First-principles data

| Compound | Symmetry | Case | Theory | Remark | Result | measured |
|---|---|---|---|---|---|---|
| tetragonal BaNbNO$_{2}$ | P4mm | - | DFT (PBEsol) | doubtful | mean electronic dielectric constant ε$_{∞}$ 6.235; polarization-averaged long-wavelength refractive index 2.497 | - |
| MoWGe4 | Cmmm | - | HSE06 hybrid DFT | - | average volume per atom 14.9 Å³/atom | - |
| monoclinic In$_{6}$Se$_{3}$S | Pm | - | DFT (PBEsol) | - | density of states within about 0.4 eV of the Fermi energy 0.280 states/eV per atom; highest phonon frequency at q = 0 for the cell used in the calculation 181.8 1/cm; formation energy referenced to the R-3m phases of In$_{3}$Se$_{2}$ and In$_{3}$S$_{2}$ 2.883 meV per atom | - |
| tetragonal Pt$_{4}$NbW$_{3}$ | I4/mmm | - | r2SCAN meta-GGA | - | theoretical density 19.11 g/cc; average nearest-neighbor distance ⟨d$_{NN}$⟩ 2.734 Å; a-axis length 5.468 Å; lattice parameter c 8.280 Å; ⟨d⟩ from the W site to its 12 NNs 2.800 Å | - |
| HgIn2Se2 | R-3m | - | PET-OMAD-S (machine-learned potential) | doubtful: it relaxed to a cell whose proportions differ from the given one's by over 8%; without LO-TO splitting | highest optical phonon frequency at Γ 219 1/cm | - |
| Mo | Im-3m | -1.6% biaxial strain in the (110) plane | r2SCAN meta-GGA | - | density of states within about 0.2 eV of the Fermi energy 0.571 states/eV per atom; mean Fermi speed 8.425 10⁵ m/s; orientationally averaged unscreened plasma frequency 8.850 eV; directionally averaged resistivity–mean free path product 6.089 10⁻¹⁶ Ω m²; energy relative to the unstrained structure 12.39 meV per atom; average in-plane normal stress (+ tensile, − compressive) -8.321 GPa | Mo (Im-3m): product of resistivity and mean free path 6.2 10⁻¹⁶ Ω m² (film, 295 K, by Fuchs' model, Fuchs-Sondheimer fit of resistivity against thickness); unstrained Mo (Im-3m): plasma energy 5.78 eV (from infrared Drude fit, optical) |
| wurtzite BeS | P63mc | - | QSGW | - | theoretical lowest direct band-gap energy E$_{dir}$ 7.191 eV | - |
| P2Se | P21/m | +1.5% biaxial strain in the (001) plane, other dimensions held | DFT-LDA | - | minimum optical phonon frequency ω$_{min}$ at the Γ point (imaginary modes negative) 71.86 1/cm | - |
| monoclinic Mg$_{3}$Zr$_{2}$TiN$_{6}$ | C2/m | - | HSE06 hybrid DFT | - | highest phonon frequency at q = 0 for the cell used in the calculation 683.7 1/cm; formation energy referenced to the R-3m phases of MgTiN$_{2}$ and MgZrN$_{2}$ 23.73 meV per atom | - |
| tetragonal InZrPd$_{2}$ | P4/mmm | - | r2SCAN meta-GGA | - | density of states within about 0.2 eV of the Fermi energy 0.555 states/eV per atom; mean Fermi speed 4.027 10⁵ m/s | - |
| BeHgPb2As4 | I-42m | - | r2SCAN meta-GGA | - | average volume per atom 26.5 Å³/atom | - |
| rhombohedral WTiS$_{2}$Se$_{2}$ | R3m | - | rVV10 | - | elastic tensor component C$_{44}$ 9.27 GPa; Hill-averaged Poisson ratio 0.276 | - |